{"compound": "Ca6MgCd3Ga2", "space_group": "I4mm, no. 107", "method": "LAK", "density of states within about 0.4 eV of the Fermi energy [states/eV per atom]": 0.540}
{"compound": "LiMgTlF4", "space_group": "I4mm, no. 107", "method": "SevenNet-l3i5 (machine-learned potential)", "second-order elastic constant C11 [GPa]": 80.19, "second-order elastic constant C12 [GPa]": 20.38, "second-order elastic constant C13 [GPa]": 19.44, "second-order elastic constant C33 [GPa]": 55.25, "second-order elastic constant C44 [GPa]": -8.96}
{"compound": "K2NaRbAg2Bi2", "space_group": "Pm", "method": "BLYP", "formation energy from the elements [eV atom⁻¹]": -0.4}
{"compound": "Al4PN3", "space_group": "Pm-3m, no. 221", "method": "HSE06", "polycrystalline shear wave velocity [km/s]": 6.760, "elastic-constant Debye temperature TD [K]": 1019}
{"compound": "Ca2P2O7", "space_group": "C2/m, no. 12", "method": "PBEsol", "polycrystalline shear wave velocity [km/s]": 3.904, "elastic-constant Debye temperature TD [K]": 551.8}
{"compound": "Sc4PdNi2Cu", "space_group": "R-3m, no. 166", "system": "+1% biaxial strain in the (10-10) plane, other dimensions held", "method": "r2SCAN", "remark": "without LO-TO splitting", "highest optical phonon frequency at Γ [1/cm]": 254}
{"compound": "Li2SiS3", "space_group": "Cc", "method": "LDA", "remark": "doubtful: it includes the strain energy of another functional's geometry", "formation energy from the elements [eV atom⁻¹]": -1.2}
{"compound": "D022 VNi3", "space_group": "I4/mmm, no. 139", "system": "+3.38% shear strain between [100] and [001]", "method": "HSE06", "density of states within about 0.2 eV of the Fermi energy [states/eV per atom]": 0.356, "average Fermi velocity [10⁵ m/s]": 4.598, "strain energy per atom [meV atom⁻¹]": 5.397, "shear stress [GPa]": 4.759}
{"compound": "Hg2Zn2Se3Te", "space_group": "C2, no. 5", "method": "HSE06", "volume per atom [Å3/atom]": 27}
{"compound": "rhombohedral Bi2Te3", "space_group": "R-3m", "system": "+3% uniaxial strain along [11-20], other dimensions held", "method": "r2SCAN+D3(BJ)", "mean nearest-neighbour (NN) spacing [Å]": 3.101, "shortest Bi nearest-neighbour distance [Å]": 3.061, "distance from Bi to its farthest first-shell neighbor [Å]": 3.281}
{"compound": "ZrOHI", "space_group": "R-3m, no. 166", "method": "r2SCAN+D3(BJ)", "hole conductivity effective mass (directional harmonic mean) [m0]": 0.540}
{"compound": "Ba2Cu3AgO4", "space_group": "C2/m, no. 12", "system": "at 3 GPa", "method": "PBEsol", "remark": "without LO-TO splitting", "highest optical phonon frequency at Γ [1/cm]": 638}
{"compound": "SiGe", "space_group": "P3m1, no. 156", "system": "at 6 GPa", "expt.": "Si0.5Ge0.5 (diamond-type random alloy, Fd-3m): highest zone-centre phonon = 490 cm⁻¹ (film, 300 K, Raman scattering)", "method": "r2SCAN", "remark": "without LO-TO splitting", "highest optical phonon frequency at Γ [1/cm]": 441}
{"compound": "Hf2NbV5S12", "space_group": "P1", "method": "HSE06", "volume per atom [Å3/atom]": 20}
{"compound": "In6AlAs6Sb", "space_group": "R3m, no. 160", "system": "at 1 GPa", "method": "HSE06", "calculated electronic band gap [eV]": 0.0}
{"compound": "HgIn2Te3Se", "space_group": "Cm, no. 8", "method": "mBEEF", "me* [m0]": 0.11}
{"compound": "PCl3", "space_group": "P63, no. 173", "system": "at 1 GPa", "method": "PET-MAD-S 1.6+D3(BJ) (machine-learned potential)", "lowest Γ-point phonon frequency excluding acoustic modes (imaginary reported as negative) [1/cm]": 58.98}
{"compound": "Cu2ZnSnS2Te2", "space_group": "Fmm2", "system": "at 4 GPa", "method": "HSE06", "calculated electronic band gap [eV]": 0.5}
{"compound": "HgZnCdSe3", "space_group": "Cc, no. 9", "system": "-1% uniaxial strain along [010]", "method": "HSE06", "unit-cell parameter a [Å]": 7.373, "lattice parameter b [Å]": 12.63, "c-axis lattice parameter [Å]": 7.363, "density ρ [g/cm3]": 6.324, "mean nearest-neighbour (NN) spacing [Å]": 2.533, "shortest Zn nearest-neighbour distance [Å]": 2.467}
{"compound": "Mg3CdO4", "space_group": "P-43m, no. 215", "method": "HSE06", "calculated smallest direct gap [eV]": 3.510}
{"compound": "rock-salt CdS", "space_group": "Fm-3m", "system": "-0.5% biaxial strain in the (110) plane", "expt.": "unstrained CdS (F-43m): volume = 24.81 Å³/atom (diffraction)", "method": "r2SCAN", "volume per atom [Å3/atom]": 20}
{"compound": "BaPt5", "space_group": "P6/mmm, no. 191", "method": "PBEsol", "formation energy from the elements [eV atom⁻¹]": -0.5}
{"compound": "LiBaAs", "space_group": "P63/mmc, no. 194", "method": "PET-MAD-S 1.6 (machine-learned potential)", "remark": "without LO-TO splitting", "highest optical phonon frequency at Γ [1/cm]": 343}
{"compound": "LiAuC2", "space_group": "P-6m2, no. 187", "method": "r2SCAN", "volume per atom [Å3/atom]": 16}